Simulation summary

compound & space group & case & method & remark & result & lab value \\
\hline
cubic iridium trifluoride (IrF3) & Fd-3m & - & DFT (r2SCAN) & - & field gradient Vzz (Ir) 3.28 ×10²¹ V/m²; field gradient's asymmetry (Ir) 0.00; quadrupole coupling size (Ir) 64.8 MHz; highest NQR line (Ir) 32.4 MHz & - \\
tetragonal Hf3Cu2Au & P4mm & - & DFT (r2SCAN) & - & field gradient Vzz (Au) -11.6 ×10²¹ V/m²; field gradient's asymmetry (Au) 0.00; quadrupole coupling size (Au) 154 MHz; highest NQR line (Au) 76.9 MHz & - \\
monoclinic K2IrO4 & C2/m & - & DFT (r2SCAN) & - & quadrupole coupling size (Ir) 469 MHz; highest NQR line (Ir) 236 MHz & - \\
orthorhombic YMn3Ni2 & Amm2 & - & DFT (r2SCAN) & - & bulk modulus 97 GPa & - \\
AuSb2S2 & P21/m & - & r2SCAN+SOC & The undoped crystal's own electrons and holes change the coefficient by 10 μV/K or more up to 10²¹ per cm³ at 300 K, up to 10²¹ at 600 K and up to 10²¹ at 900 K, and the second set's often at heavier doping and lower temperature too. Those values hang on the overlap, and on giving electrons and holes the same relaxation time. r2SCAN can close a real gap. HSE06 gives these bands no gap & undoped Seebeck coefficient (300 K) 2 μV/K; undoped Seebeck coefficient (600 K) 4 μV/K; undoped Seebeck coefficient (900 K) 5 μV/K & - \\
monoclinic Cu5Au2Zn5 & C2/m & 197Au Mössbauer spectrum & DFT (r2SCAN) & - & quadrupole splitting (Au) 1.05 mm/s; field gradient Vzz (Au) 9.61 ×10²¹ V/m²; field gradient's asymmetry (Au) 0.45 & - \\
Rb4NaNp3S8 & R-3m & - & hybrid DFT (HSE06) & - & computed band gap 0.92 eV & - \\
tetragonal Ca4SbPO & I4mm & - & r2SCAN+SOC & - & undoped carriers of each sign (600 K) 3.7e+13 per cm³ & - \\
cubic HfOSe & P213 & - & DFT (r2SCAN) & - & electron polaron mass 1.3 m_e & - \\
Nd7Pt3 & P63mc & - & DFT (r2SCAN) & - & field gradient Vzz (Pt) 25.9 ×10²¹ V/m²; field gradient's asymmetry (Pt) 0.62 & - \\
cubic YScFe4 & F-43m & - & DFT (r2SCAN) & - & elastic constant (C11) 105 GPa & - \\
tetragonal Sr2IrAu3Ge4 & P-4m2 & - & DFT (r2SCAN) & - & quadrupole coupling size (Ir) 78.4 MHz; highest NQR line (Ir) 39.2 MHz & - \\
SrIrCu2 & R-3m & - & DFT (r2SCAN) & - & field gradient Vzz (Ir) 14.5 ×10²¹ V/m²; field gradient's asymmetry (Ir) 0.00 & - \\
a-SiO2 with a Zr3Hf overlayer & - & - & DFT (r2SCAN) & a learned potential made the glass; the effective work function missed its lab check & unrelaxed work of separation 2.870 J/m² & - \\
NaOsO4 & I41/a & - & DFT (r2SCAN) & - & quadrupole coupling size (Os) 201 MHz; highest NQR line (Os) 101 MHz & - \\
orthorhombic tritin tetroxide (Sn3O4) & Pbam & - & r2SCAN+SOC & The undoped crystal's own electrons and holes change the coefficient by 10 μV/K or more up to 10¹⁸ per cm³ at 900 K, and the second set's often at heavier doping and lower temperature too. Those values hang on the gap, and on giving electrons and holes the same relaxation time. r2SCAN usually makes a gap too narrow. HSE06 gives these bands a gap of 1.77 eV & undoped Seebeck coefficient with scattering by density of states (600 K) -164 μV/K & - \\
monoclinic AgPd(SO4)2 & C2/m & 300 K & DFT (r2SCAN) & - & four phonon percent of heat carrying phonons scattering 10; tunnelling percent of conductivity 16 & - \\
tetragonal Zr5NbFe4 & P4/mmm & - & r2SCAN+SOC & - & orbital moments (spins along c, Nb) -0.014 μB; orbital moments (spins along a, Nb) -0.009 μB & - \\
orthorhombic Y3MgAgAu2In2 & Amm2 & 197Au Mössbauer spectrum & DFT (r2SCAN) & - & quadrupole splitting (Au) 2.49 mm/s; field gradient Vzz (Au) 22.6 ×10²¹ V/m²; field gradient's asymmetry (Au) 0.48 & - \\
cuprostibite (dicopper antimonide) & - & - & AM05 & - & formation energy 0.00 eV/atom & formation enthalpy -0.04 eV/atom (thermochemical compilation) \\
cubic bismuth orthosilicate (100) on tetragonal NiSi3P4 (100) & - & - & r2SCAN+rVV10 with HSE06 band edges & this method missed its lab check & conduction offset (film less substrate) 1.61 eV & - \\
tetragonal MgZrN2 & I41/amd & niobium replacing zirconium, under the most favorable growth conditions for the defect & r2SCAN with HSE06 band edges & - & formation energy with Fermi level in mid gap -0.58 eV & - \\
F-43m CuBr(100) on P-4m2 AlInP2(001) [zincblende (100)], fit 4 & - & - & r2SCAN+rVV10 with dielectric-dependent hybrid r2SCAN band edges & this method missed its lab check & valence offset (film less substrate) 0.02 eV & - \\
La4Os6O19 & I23 & - & DFT (r2SCAN) & - & field gradient Vzz (Os) 20.1 ×10²¹ V/m²; field gradient's asymmetry (Os) 0.90 & - \\
tungsten–Ga2AsSb (001) interface & - & - & r2SCAN with HSE06 band edges & this method failed a lab check: a barrier's change between two contacts on one III–V crystal; this method failed a lab check: a barrier's change between two nitrides or other such compounds on Si or Ge & electron barrier 0.17 eV; hole barrier 0.24 eV & - \\
rhombohedral scandium sulfate (Sc2(SO4)3) & R-3c & - & DFT (r2SCAN) & - & gap slope with pressure 39.1 meV/GPa; computed gap slope with log volume -1.58 eV; computed least direct gap slope with log volume -1.91 eV; hydrostatic bulk modulus 40.3 GPa & - \\
tetragonal SrIrPtAl2 & P4/nmm & - & DFT (r2SCAN) & - & quadrupole coupling size (Ir) 597 MHz; highest NQR line (Ir) 299 MHz; field gradient Vzz (Pt) -9.28 ×10²¹ V/m²; field gradient's asymmetry (Pt) 0.00 & - \\
trigonal Sr3Fe(CN)3 & P-3 & - & DFT (r2SCAN) & - & field gradient Vzz (C) -5.14 ×10²¹ V/m²; field gradient's asymmetry (C) 0.11; field gradient Vzz (N) -3.08 ×10²¹ V/m²; field gradient's asymmetry (N) 0.82; quadrupole coupling size (N) 1.52 MHz; highest NQR line (N) 1.45 MHz & - \\
monoclinic cesium tetrachloromanganate(II) (Cs2MnCl4) & P21/m & - & r2SCAN+SOC & - & orbital moments (spins along [0.96 0 1], Mn) 0.005 μB; orbital moments (spins along b, Mn) 0.005 μB & - \\
Pbcn Mo2C(010) on Pnnm FeSe2(010) & - & - & r2SCAN+rVV10 with HSE06 band edges & this method failed a lab check: a barrier's change between two metals on one substrate & electron barrier 0.78 eV; hole barrier 0.77 eV & - \\
monoclinic BaIn2O4 & P21/c & indium self-interstitial, under the most favorable growth conditions for the defect & r2SCAN with HSE06 band edges & further charges may be stable & formation energy with Fermi level at valence band top (charge +3) -3.67 eV; formation energy with Fermi level at valence band top (charge +1) 0.44 eV & - \\
cubic Yb4Mg4Fe3H22 & P-43m & - & HSE06+SOC & The holes are so heavy that they may hop rather than move in bands, which the calculation assumes & undoped Seebeck coefficient with scattering by density of states (900 K) -683 μV/K & - \\